α-Ta2C, at 6 GPa | GGA-PBEsol | lattice constant a 3.073 Å | lattice constant c 4.888 Å | density 15.53 g/cm³ | mean distance to the nearest neighbour 2.166 Å | shortest distance from Ta to its first shell of neighbours 2.166 Å | longest distance from Ta to its first shell of neighbours 2.166 Å; vs lab value: Ta2C (P-3m1) at ambient pressure: a = 3.103, c = 4.938 Å (experimental value quoted from Bowman), density 15.1 g/cm³ (298 K)
A15 V3Si | PET-OMAD-S (machine-learned potential) | longitudinal speed of sound in a polycrystal 7.109 km/s | transverse speed of sound in a polycrystal 3.787 km/s | elastic Debye temperature 542.5 K; vs lab value: longitudinal speed of sound 7.116 km/s (ultrasonic), transverse speed of sound 3.82 km/s (by ultrasound), Debye temperature 501 K (calorimetric)
HfNbC2 (space group R-3m), on the lattice of HfZrC2 | MACE-MPA-0 (machine-learned potential) (remark: without LO-TO splitting) | highest zone-center phonon 592 cm⁻¹
InAl2P3 (space group I-4m2) | GFN1-xTB (tight binding) | volume 23 Å³ per atom